Cu4Pd5 (space group I4/mmm), -2% biaxial strain in the (100) plane
functional: LDA
DOS within ~0.2 eV of EF: 0.774 states/eV per atom

BiMgKCl6 (space group P312), at 3 GPa
functional: r²SCAN
atomic volume: 26.4 Å^3/atom

HfIn2C (space group P63/mmc)
functional: BEEF-vdW
DOS within ~0.2 eV of EF: 0.881 states/eV per atom
Voigt–Reuss–Hill shear modulus: 32.30 GPa
Young's modulus E in the Hill approximation: 86.75 GPa
C11: 133.2 GPa
C12: 72.05 GPa
C13: 63.67 GPa

Cr2Sr3O8 (space group R-3m), +1.5% uniaxial strain along [0001], other dimensions held
functional: PBEsol
net spin moment: 0.15 Bohr magnetons per atom
measured: unstrained Cr2Sr3O8 (monoclinic, orbitally ordered, C2/c): saturation moment per atom = 0.1515 μB (single crystal, in a saturating field, 1.5 K, pulsed high-field magnetisation)

SbAl4PAs4 (space group Imm2)
functional: r²SCAN
ρ: 3.831 g/cm^3
mean NN distance: 2.474 Å
unit cell dimension a: 4.025 Å
unit-cell edge length b: 4.029 Å
lattice parameter c: 29.95 Å
Sb-site bond length averaged over the 4 nearest neighbours: 2.803 Å

Nb2CN (space group P-3m1)
functional: PBEsol
DOS within ~0.4 eV of EF: 0.396 states/eV per atom

Al4PAsSb2 (space group I-42m)
functional: LAK
calculated lowest direct band-gap energy E_dir: 1.623 eV

SnAu2Ag (space group Cmc21)
functional: r²SCAN
remark: doubtful
DOS within ~0.2 eV of EF: 0.381 states/eV per atom

BiNiBa4O8 (space group Cmmm), +3% uniaxial strain along [001]
functional: AM05
DOS within ~0.4 eV of EF: 0.394 states/eV per atom

CdSrS2O8 (space group R-3)
functional: r2SCAN+rVV10
remark: doubtful: it includes the strain energy of another functional's geometry
ΔHf: -2.07 eV per atom

Cu2GaAlSe4 (space group Aem2), +1.2% biaxial strain in the (001) plane
functional: PET-OMat-S (machine-learned potential)
elastic strain energy: 1.264 meV/atom
average in-plane stress (tensile positive): 0.761 GPa

gallium selenide (space group Fm-3m)
functional: r²SCAN
atomic volume: 20.5 Å^3/atom
measured: GaSe (P63/mmc): volume = 24.13 Å³/atom (diffraction)

SrMg2P2O8 (space group R-3)
functional: HSE06
calculated bandgap: 7.41 eV

NaSnF2I (space group P21/m)
functional: r²SCAN
atomic volume: 23.1 Å^3/atom

CuAu-ordered Ga2PAs (space group P-4m2), -1% biaxial strain in the (001) plane
functional: PBEsol
remark: without LO-TO splitting
ω_max(Γ): 348 cm⁻¹

antiperovskite tetracobalt nitride, at 12 GPa
functional: PBEsol
atomic volume: 9.5 Å^3/atom

silicon tetrabromide (space group C2/c), at 8 GPa
functional: HSE06+D3
me*: 1.26 m_e

CuSbTe (space group Pmn21)
functional: r²SCAN
atomic volume: 24.1 Å^3/atom

alpha-alane (aluminum hydride), at 10 GPa
functional: r²SCAN
atomic volume: 6.9 Å^3/atom
measured: AlH3 (Pnnm) at ambient pressure: volume = 9.52 Å³/atom (293 K, diffraction)

WZr2Ge6 (space group C222)
functional: HSE06
ΔHf: -0.35 eV per atom

ZnHg5Se3Te3 (space group P3m1)
functional: Stillinger-Weber (force field)
atomic volume: 29.9 Å^3/atom

TlH3Cu2S2O10 (space group C2/m)
functional: r²SCAN
Tl-site bond length averaged over the 8 nearest neighbours: 2.859 Å

FeRhO4 (space group Imm2)
functional: MACE-MPA-0 (machine-learned potential)
atomic volume: 10.8 Å^3/atom

Cd6Zn4SeSTe8 (space group P1), +0.5% biaxial strain in the (001) plane
functional: r²SCAN
me*: 0.10 m_e

MoSnSe4 (space group C2/m)
functional: LDA
optical reflectivity at a wavelength of 589 nm: 32.22 %
real part of the complex refractive index at 589 nm: 2.644
extinction coefficient κ (λ = 589 nm): 1.525
real part of the complex refractive index at 193 nm: 1.598
extinction coefficient κ (λ = 193 nm): 2.262

NiFeRh2Zr8 (space group P4212), -2.25% biaxial strain in the (001) plane
functional: PBEsol
DOS within ~0.4 eV of EF: 1.122 states/eV per atom
elastic strain energy: 13.95 meV/atom
average in-plane stress (tensile positive): -5.767 GPa

anti-CdCl2-type diyttrium carbide, +1.5% biaxial strain in the (10-10) plane, other dimensions held
functional: PBEsol
calculated bandgap: 0.00 eV
measured: unstrained Y2C (R-3m): band gap = 0 eV (metallic, no gap)

GaAlOs4La4 (space group C2)
functional: PET-OMat-S (machine-learned potential)
remark: without LO-TO splitting
ω_max(Γ): 297 cm⁻¹

Ti5MoFe6 (space group Immm), +2.4% uniaxial strain along [100]
functional: EAM (force field)
atomic volume: 14.1 Å^3/atom

Hf3VMoC5 (space group Cm)
functional: r2SCAN+SOC
DOS within ~0.2 eV of EF: 0.303 states/eV per atom

Zn3Sc2Si (space group Fmmm)
functional: HSE06
DOS within ~0.4 eV of EF: 0.439 states/eV per atom

InSb3S2Te4 (space group Pm), -1% biaxial strain in the (001) plane
functional: r2SCAN+D3(BJ)
atomic volume: 29.6 Å^3/atom